Task: estimate the r²SCAN result for magnesium-site indium (In(Mg)) in karrooite (magnesium dititanate) (space group Cmcm) (on 1 of 6 sublattice sites).
Answer: calculated maximum gap around the Fermi energy 3.228 eV and calculated gap between the highest occupied and lowest unoccupied levels 0.000 eV
Experiment gives undoped MgTi2O5 (Cmcm) a band gap of 3.6 eV (298 K).

Task: estimate the DD-RSH-CAM result for a neutral missing oxygen atom (V(O)) (site 1 of 3) in monoclinic FeNa₄O₃ (space group Cc) (32-atom simulation cell).
Answer: calculated maximum gap around the Fermi energy 0.939 eV, calculated gap between the highest occupied and lowest unoccupied levels 0.939 eV, total magnetization of the cell 16 Bohr magnetons and largest atomic spin magnetic moment 3.723 Bohr magnetons

Task: estimate the HSE06 result for Ti substituting for Sc in ScInGaN3 (space group P-3m1) (1 in 8) (remark: doubtful: the run may have ended in a false, metastable or unconverged electronic or spin state).
Answer: calculated maximum gap around the Fermi energy 2.106 eV, calculated gap between the highest occupied and lowest unoccupied levels 0.000 eV, total magnetization of the cell 0.500 Bohr magnetons and largest atomic spin magnetic moment 0.309 Bohr magnetons

Q: What does HSE06 give for indium-site tin (Sn(In)) (site 7 of 7) in trigonal ordered In₀.₈₇₅Ga₀.₁₂₅P₀.₇₅As₀.₂₅ (space group P3m1) (on 1 of 21 sublattice sites)?
A: The calculated maximum gap around the Fermi energy is 0.292 eV and the calculated gap between the highest occupied and lowest unoccupied levels is 0.000 eV.

Task: estimate the r²SCANh result for Ba substituting for Sr (site 1 of 2) in alpha-SrSiO3 (space group C2/c) (1 in 6).
Answer: calculated maximum gap around the Fermi energy 6.097 eV and calculated gap between the highest occupied and lowest unoccupied levels 6.097 eV

Q: What does HSE06 give for triclinic In₂SrBa₂As₄ (space group P1̄)?
A: The calculated maximum gap around the Fermi energy is 0.746 eV and the calculated gap between the highest occupied and lowest unoccupied levels is 0.746 eV.

Task: estimate the HSE06 result for germanium-site tin (Sn(Ge)) in pyrite-type GeN₂ (on 1 of 8 sublattice sites).
Answer: calculated maximum gap around the Fermi energy 3.528 eV and calculated gap between the highest occupied and lowest unoccupied levels 3.528 eV

Task: estimate the r²SCAN result for selenium-site arsenic (As(Se)) in monoclinic Mg₆S₅Se (space group C2/m) (on 1 of 6 sublattice sites).
Answer: calculated maximum gap around the Fermi energy 2.070 eV and calculated gap between the highest occupied and lowest unoccupied levels 0.362 eV

Q: What does r²SCAN+D3(BJ) give for monoclinic ZrTeSe₄ (space group P2/m)?
A: The calculated maximum gap around the Fermi energy is 0.932 eV and the calculated gap between the highest occupied and lowest unoccupied levels is 0.932 eV.

Q: What does HSE06 give for lead-site phosphorus (P(Pb)) in tetragonal lead titanate (on 1 of 8 sublattice sites)?
A: The calculated maximum gap around the Fermi energy is 2.506 eV, the calculated gap between the highest occupied and lowest unoccupied levels is 0.348 eV, the total magnetization of the cell is 1 Bohr magnetons and the largest atomic spin magnetic moment is 0.225 Bohr magnetons.

Q: What does HSE06 give for oxygen-site nitrogen (N(O)) (next to 2 Sc and 1 Ta) in orthorhombic ordered ScTa₀.₅Nb₀.₅O₄ (space group Immm) (12.5% N-doped)?
A: The calculated maximum gap around the Fermi energy is 1.534 eV, the calculated gap between the highest occupied and lowest unoccupied levels is 1.534 eV, the total magnetization of the cell is 1 Bohr magnetons and the largest atomic spin magnetic moment is 0.634 Bohr magnetons.

Q: What does HSE06 give for monoclinic OsBa₂HO₆ (space group Cm) (remark: not the ground state; doubtful)?
A: The calculated maximum gap around the Fermi energy is 1.426 eV.

Task: estimate the HSE06 result for a neutral missing oxygen atom (V(O)) in Zn-kapellasite (H₆Cu₃ZnO₆Cl₂) (36-atom simulation cell) (remark: doubtful).
Answer: calculated maximum gap around the Fermi energy 1.826 eV

Task: estimate the vdW-DF2 result for triclinic Na₂HSI (space group P1̄).
Answer: calculated maximum gap around the Fermi energy 3.315 eV and calculated gap between the highest occupied and lowest unoccupied levels 3.315 eV

Task: estimate the HSE06 result for a neutral zirconium-on-lead antisite (Zr(Pb)) in rhombohedral ZrAl₂PbO₆ (space group R3) (70-atom simulation cell).
Answer: calculated maximum gap around the Fermi energy 3.570 eV, calculated gap between the highest occupied and lowest unoccupied levels 0.362 eV, total magnetization of the cell 2 Bohr magnetons and largest atomic spin magnetic moment 0.597 Bohr magnetons

Task: estimate the DD-RSH-CAM result for triclinic AuSc₃O₆ (space group P1̄).
Answer: calculated maximum gap around the Fermi energy 4.760 eV and calculated gap between the highest occupied and lowest unoccupied levels 4.760 eV

Q: What does HSE03 give for orthorhombic Zr₃Ge₂SiN₈ (space group Imm2)?
A: The calculated maximum gap around the Fermi energy is 1.992 eV and the calculated gap between the highest occupied and lowest unoccupied levels is 1.992 eV.

Task: estimate the HSE06 result for antimony-site mercury (Hg(Sb)) in rhombohedral antimony telluride (space group R3̄m) (on 1 of 14 sublattice sites) (remark: doubtful: the k-mesh, or the interpolation on it, may be too coarse).
Answer: calculated maximum gap around the Fermi energy 0.672 eV
When undoped Sb2Te3 (R-3m) is measured, the band gap is 0.3 eV (300 K).

Task: estimate the PBEsol result for tellurium-site chlorine (Cl(Te)) in tetragonal ordered Mg₀.₅Hg₀.₅Te (space group I4̄2d) (on 1 of 20 sublattice sites).
Answer: calculated maximum gap around the Fermi energy 0.816 eV and calculated gap between the highest occupied and lowest unoccupied levels 0.000 eV

Task: estimate the HSE06 result for oxygen-site hydrogen (H(O)) (next to 4 Ba and 2 Sr) in tetragonal ordered Ba₀.₈Sr₀.₂O (space group I4/m) (on 1 of 20 sublattice sites).
Answer: calculated maximum gap around the Fermi energy 3.476 eV and calculated gap between the highest occupied and lowest unoccupied levels 0.000 eV

Task: estimate the HISS result for indium-site zirconium (Zr(In)) (site 1 of 2) in epsilon-indium monoselenide (space group P6̄m2) (on 1 of 16 sublattice sites).
Answer: calculated maximum gap around the Fermi energy 0.987 eV, calculated gap between the highest occupied and lowest unoccupied levels 0.000 eV and largest atomic spin magnetic moment 0.370 Bohr magnetons
In the lab, undoped InSe (P-6m2) shows a band gap of 1.31 eV (4 K, near-band-edge photoluminescence peak).

Q: What does HSE06 give for a neutral missing phosphorus atom (V(P)) (site 2 of 4) in rhombohedral ordered In₀.₂₅Al₀.₇₅P (space group R3m) (32-atom simulation cell) (remark: doubtful)?
A: The calculated maximum gap around the Fermi energy is 0.607 eV, the total magnetization of the cell is 0.250 Bohr magnetons and the largest atomic spin magnetic moment is 0.020 Bohr magnetons.

Q: What does LDA give for a neutral oxygen interstitial defect (Oᵢ) in monoclinic ordered Sc₀.₁₂₅Ga₀.₅Al₀.₃₇₅N (space group Cm) (32-atom simulation cell)?
A: The calculated maximum gap around the Fermi energy is 2.845 eV and the calculated gap between the highest occupied and lowest unoccupied levels is 2.845 eV.

Task: estimate the GW (G0W0 from r²SCAN) result for Ga4Al3N7 (space group Cm).
Answer: calculated maximum gap around the Fermi energy 4.274 eV and calculated gap between the highest occupied and lowest unoccupied levels 4.274 eV